Simulation summary

Q: What does G0W0 with the Bethe-Salpeter equation (from r2SCAN) give for SrHg3Ti4O12 [C2/m] (remark: estimated for the indirect exciton, with the direct one at 2.79 eV)?
A: The calculated optical gap by G0W0 and the Bethe-Salpeter equation is 2.57 eV.

Q: What does G0W0 with the Bethe-Salpeter equation (from r2SCAN) give for ilmenite TiSnO3 (remark: estimated for the indirect exciton, with the direct one at 3.03 eV)?
A: The calculated optical gap by G0W0 and the Bethe-Salpeter equation is 2.58 eV.
In experiments on TiSnO3 (R-3), the band gap is 1.82 eV (powder, diffuse reflectance).